DFT results

PET-MAD-S 1.6 (machine-learned potential) predicts that KLi2SbSe3S (space group Cm) has a volume per atom of 27 Å³ per atom. BEEF-vdW predicts that Nb2MgCaB8 (space group Immm) has an average DOS within approximately ±0.4 eV of the Fermi level of 0.213 states/eV per atom. r2SCAN predicts that Zn3SnSe2STe (space group Cm) has an effective mass of electrons of 0.27 mₑ. HSE06 gives Al7AgLa2 (space group P4mm) a lowest zone-centre optic mode frequency (negative when imaginary) of 61.38 cm⁻¹. OFR2 predicts that TiCo2In (space group Fm-3m) has a ΔE_f of -0.3 eV per atom. r2SCAN predicts that TiW3 (space group Fm-3m) (remark: doubtful) has an average DOS within approximately ±0.2 eV of the Fermi level of 0.776 states/eV per atom. LDA predicts that HfSnSe4 (space group P2/m) (on the lattice of HfTiSe4) has an average DOS within approximately ±0.2 eV of the Fermi level of 0.221 states/eV per atom. EAM (force field) gives hcp Ag (+1.5% shear strain between [11-20] and [0001]) an E(ε) − E(0) of 0.358 meV/atom and a τ_shear of 0.440 GPa. BEEF-vdW gives Ga4Se2Te3S (space group P1) a harmonic average of the effective mass of holes over crystal directions of 0.869 mₑ and a ΔE_mix vs. Imm2 Ga2SeTe2 and Imm2 Ga2SeS2 of 17.01 meV/atom. optB88-vdW predicts that SnMg4Se5 (space group Immm) (remark: doubtful) has a harmonic average of the effective mass of holes over crystal directions of 0.254 mₑ. r2SCAN predicts that La2Y2Pt2O (space group I4/mmm) has a calculated bandgap energy of 0.0 eV. r2SCAN predicts that AgTi2H2 (space group I4/mmm) (on the lattice of Ti2FeH2) has an average nearest-neighbour interatomic distance of 1.980 Å and an average distance from the Ag site to its 8 nearest neighbors of 2.661 Å. r2SCAN gives MgHg2Te3 (space group Cmc21) a lowest zone-centre optic mode frequency (negative when imaginary) of 19.26 cm⁻¹, an isotropic average of the lattice thermal conductivity tensor at 300 K of 0.592 W/m·K and a mean κ_lat of the monoisotopic crystal at T = 300 K of 0.594 W/m·K. PBEsol gives IrPtCuAl (space group Pmmm) an average DOS within approximately ±0.2 eV of the Fermi level of 0.416 states/eV per atom, a Fermi-surface average of v_F of 4.112 10⁵ m/s, a modulus of rigidity (Hill average) of 77.20 GPa, a Hill Young's modulus E_H of 208.9 GPa, a polycrystalline Poisson's ratio ν (Hill average) of 0.353 and a polycrystalline longitudinal elastic wave velocity v_l of 4.776 km/s. HSE06 gives hexagonal Gd2O3 (+3.38% shear strain between [1-100] and [0001]) (remark: without LO-TO splitting) a maximum zone-center phonon frequency (no LO-TO splitting) of 484 cm⁻¹. Experiment gives unstrained Gd2O3 (Ia-3) a highest zone-centre phonon of 569 cm⁻¹ (powder, Raman). PBEsol predicts that Sn4GeSe5 (space group R-3m) has a volume per atom of 25 Å³ per atom. HSE06+BSE predicts that 4H-SiC (-0.5% biaxial strain in the (11-20) plane) has a refractive index n at 589 nm with electron-hole interaction of 2.690. Experiment gives unstrained SiC (4H, P63mc) a refractive index of 2.64 (at 600 nm). GLLB-SC gives 10H-ZnS a calculated bandgap energy of 3.7 eV. As measured, ZnS (phase not stated) has a band gap of 3.54 eV (300 K, direct). PET-OMat-S (machine-learned potential) gives Pt5AlP (space group P4/mmm) (remark: without LO-TO splitting) a maximum zone-center phonon frequency (no LO-TO splitting) of 343 cm⁻¹. r2SCAN predicts that CdAgPdBa (space group R3m) (on the lattice of BaPdAgIn) has a bulk resistivity at room temperature of 19 micro-ohm cm. MACE-MPA-0 (machine-learned potential) predicts that CdAg2GeSeTe3 (space group Cm) (+2% uniaxial strain along [100], other dimensions held) has a lowest zone-centre optic mode frequency (negative when imaginary) of 32.66 cm⁻¹. PBEsol predicts that Mg6TiO8 (space group Fm-3m) has a bulk modulus of 143 GPa. MACE-MPA-0 (machine-learned potential) predicts that CoPSe (space group Pmn21) has a modulus of rigidity (Hill average) of 82.41 GPa, a Hill Young's modulus E_H of 207.2 GPa, a polycrystalline Poisson's ratio ν (Hill average) of 0.257, a polycrystalline longitudinal elastic wave velocity v_l of 6.365 km/s, a transverse acoustic velocity v_T in polycrystalline form of 3.641 km/s and a Debye temperature (elastic) of 488.0 K. r2SCAN gives SnAgAuPd2 (space group P3m1) a volume per atom of 19 Å³ per atom. LDA predicts that Sc2SSe2 (space group R-3m) has an effective mass of electrons of 0.43 mₑ. r²SCAN+rVV10 predicts that W2YB6 (space group P6/mmm) has an average DOS within approximately ±0.2 eV of the Fermi level of 0.420 states/eV per atom. SevenNet-0 (machine-learned potential) predicts that HfSi3C4 (space group P-4m2) has a lowest zone-centre optic mode frequency (negative when imaginary) of 119.0 cm⁻¹. r2SCAN gives SiGeO4 (space group P21212) (remark: without LO-TO splitting) a maximum zone-center phonon frequency (no LO-TO splitting) of 873 cm⁻¹. PBEsol gives WLa6O12 (space group R-3) a calculated smallest valence-to-conduction band gap at the same k-point of 3.199 eV. r2SCAN gives Pb6Se5 (space group C2/m) a ΔE_f of -0.5 eV per atom. MACE-MPA-0 (machine-learned potential) predicts that V4WMo (space group F-43m) (remark: without LO-TO splitting) has a maximum zone-center phonon frequency (no LO-TO splitting) of 228 cm⁻¹. r²SCAN+D3(BJ) predicts that SnIn4O8 (space group C2/m) has a ΔE_f of -1.8 eV per atom.